At the PET-OMat-S (machine-learned potential) level, tetragonal Ti$_3$PbSr$_2$O$_9$ (P4/mmm) (at 4 GPa) shows a cell volume per atom of 12.1 Å3/atom. According to PET-MAD-S 1.6 (machine-learned potential), WC-type tantalum monocarbide has a cell volume per atom of 11.6 Å3/atom. When TaC (Fm-3m) is measured, the volume is 11.04 Å³/atom (diffraction). According to DFT-PBE, AuAgSn2 (P-6m2) has a cell volume per atom of 23.9 Å3/atom. According to SevenNet-0 (machine-learned potential), BaZnAsF (P4/nmm) has a cell volume per atom of 22.1 Å3/atom. At the DFT-PBE level, cubic InTlNa$_2$ (F-43m) shows a cell volume per atom of 27.1 Å3/atom. At the DFT-PBE level, rocksalt lead(II) selenide (Fm-3m) shows a cell volume per atom of 30.1 Å3/atom. Experiment gives PbSe (Fm-3m) a volume of 28.71 Å³/atom (diffraction). According to DFT (r2SCAN), hexagonal zirconium mononitride (P6$_3$/mmc) has a cell volume per atom of 12.1 Å3/atom. Measurements on ZrN (Fm-3m) find a volume of 11.99 Å³/atom (diffraction). According to DFT-PBEsol, orthorhombic ordered IrGe$_{0.5}$Si$_{0.5}$ (Pmn2$_1$) (ε_[100] = -2%, uniaxial) has a cell volume per atom of 14.6 Å3/atom.